DFT results

SevenNet-l3i5 (machine-learned potential) gives NiMn2Te4 (space group Fd-3m) an average volume per atom of 23.8 Å³/atom.
optB88-vdW gives SrGeN2 (space group P4/nmm) an average volume per atom of 14.6 Å³/atom.
PBEsol+D3 predicts that NaCsGeBr6 (space group F-43m) has an average volume per atom of 34.6 Å³/atom.
optB88-vdW gives TaAs (space group P-6m2) (+1.5% biaxial strain in the (0001) plane) an average volume per atom of 18.1 Å³/atom.
DFT (PBE) gives TaNbAsBi (space group Imm2) (at 7.5 GPa) an average volume per atom of 19.4 Å³/atom.
PET-MAD-S 1.6 (machine-learned potential) predicts that WMoSiN (space group Pmm2) (+1% uniaxial strain along [010]) has an average volume per atom of 12.8 Å³/atom.
DFT (PBE) predicts that HfPtSi2 (space group Pmn21) (+3% biaxial strain in the (100) plane) has an average volume per atom of 16.2 Å³/atom.
DFT (PBE) gives orthorhombic CsPbCl3 (space group Pnma) an average volume per atom of 35.5 Å³/atom. When CsPbCl3 (Pm-3m) is measured, the volume is 35.22 Å³/atom (diffraction).
DFT (PBE) gives Ta3Nb4Ru7 (space group P4mm) (+0.75% biaxial strain in the (001) plane) an average volume per atom of 16.1 Å³/atom.
PET-MAD-S 1.6 (machine-learned potential) predicts that Ga2InP2As (space group Imm2) (-1.6% uniaxial strain along [100]) has an average volume per atom of 22.6 Å³/atom.
DFT (PBE) gives Rb5CuSe3 (space group P-62m) (+1% biaxial strain in the (11-20) plane) an average volume per atom of 41.9 Å³/atom.
PET-OMat-S (machine-learned potential) predicts that ScAs2AlO6 (space group R3) (at 7.5 GPa) has an average volume per atom of 12.3 Å³/atom.
DFT-LDA predicts that SnSi2CO8 (space group C2) has an average volume per atom of 11.3 Å³/atom.
DFT (PBE) gives MoSn3S8 (space group R-3m) (+2% biaxial strain in the (0001) plane) an average volume per atom of 24.8 Å³/atom.
DFT (PBEsol) gives Y2Mn2O7 (space group Fd-3m) (+1% biaxial strain in the (110) plane) an average volume per atom of 11.0 Å³/atom. Measurements on unstrained Y2Mn2O7 (Fd-3m) find a volume of 11.06 Å³/atom (298 K, diffraction).
DFT-LDA predicts that ReSeO6 (space group P6/mmm) has an average volume per atom of 14.0 Å³/atom.